Computed values

## manganese(II) titanate-I, in the ZnTiO3 lattice
r2SCAN meta-GGA results
mean electron effective mass: 2.04 m_e

## InBNAs (P-6m2)
DFT-LDA results
lowest optical phonon at the zone centre (negative if imaginary): -64.81 cm⁻¹

## Sr2ZrSnO6 (Pmna)
optB86b-vdW results
remark: doubtful: it includes the strain energy of another functional's geometry
formation energy: -3.0 eV/atom

## w-aluminium nitride, under an applied pressure of 12 GPa
GGA-PBE results
mean electron effective mass: 0.32 m_e

## GaSbTe3, two-dimensional crystal
GGA-PBE results
work function: 5.0 eV

## Cd3Zn3Se2Te4 (P3m1), ε = +3% along [1-100], all other strain components zero
Stillinger-Weber (force field) results
energy relative to the unstrained cell: 6.747 meV/atom
uniaxial stress, positive in tension: 2.501 GPa

## SrAl2Te4 (I422)
GGA-PBEsol results
formation energy: -0.8 eV/atom

## LiTaO3 (lithium metatantalate) (Cmcm)
MACE-MPA-0+D3(BJ) (machine-learned potential) results
formation energy: -2.7 eV/atom
experimental value: LiTaO3 (rhombohedral, R3c): formation enthalpy -1416 kJ/mol (powder, 298 K, oxide melt solution calorimetry with thermochemical cycle)

## FeZnTe2 (R3m)
DFT-LDA results
remark: not the ground state
net magnetic moment: 0.9 μB/atom

## Zn2SSe (Ima2)
GGA-PBEsol results
calculated band gap: 1.5 eV

## RuRhCo2 (P3m1), -1.5% biaxial strain parallel to (0001)
GGA-PBEsol results
volume: 12 Å³/atom

## ε-dititanium nitride (P42/mnm)
GGA-PBE results
density of states within about 0.2 eV of the Fermi level: 0.493 states/eV per atom

## CGeSi10 (Cm)
r2SCAN meta-GGA results
mean distance from the C site to its 4 nearest neighbours: 2.079 Å

## NbMoN2 (P63/mmc), +2.4% [0001] uniaxial strain
GGA-PBE results
volume: 11 Å³/atom

## CdZn3S4 (Pm), -0.8% biaxial strain parallel to (100)
GGA-PBEsol results
remark: without LO-TO splitting
highest zone-center phonon frequency: 345 cm-1

## MgTiO3 (I4/mcm)
GGA-PBE results
remark: doubtful
mean electron effective mass: 0.81 m_e

## InGaSb2 (P3m1), +2% [1-100] uniaxial strain
GGA-PBE results
mean transverse strain: -0.460 %

## rhombohedral copper scandium oxide
GW (G0W0 from PBE) results
calculated smallest direct gap: 3.486 eV
experimental value: optical gap 3.88 eV (3-layer polytype, powder, UV-vis absorption spectra)

## cubic double perovskite strontium magnesium tungstate
GGA-PBEsol results
remark: doubtful
hole mass (harmonic mean over directions): 1.313 m_e

## CuCo2 (P-3m1)
GGA-PBE results
density of states within about 0.2 eV of the Fermi level: 0.681 states/eV per atom
mean Fermi velocity: 4.032 10⁵ m/s
spin polarisation near the Fermi level: -53.46 %
largest spin moment on one atom: 1.680 μB

## LiBiCl4, two-dimensional crystal, biaxial strain ε∥ = -0.75%
HSE06@PBE results
electron affinity: 4.3 eV

## 14H-carborundum (P3m1), +0.8% [1-100] uniaxial strain
r2SCAN meta-GGA results
mean electron effective mass: 0.45 m_e
experimental value: unstrained SiC (phase not stated): electron mass 0.6 m_e

## ω-titanium, under an applied pressure of 8 GPa
r2SCAN meta-GGA results
remark: doubtful: the average over energy may be far from the value at the Fermi level itself, and can even change the other way
density of states within about 0.2 eV of the Fermi level: 0.792 states/eV per atom

## InS (indium(II) sulfide), two-dimensional crystal, +1.5% in-plane uniaxial strain perpendicular to the shortest lattice vector, other dimensions fixed
HSE06@PBE results
ionization energy: 6.8 eV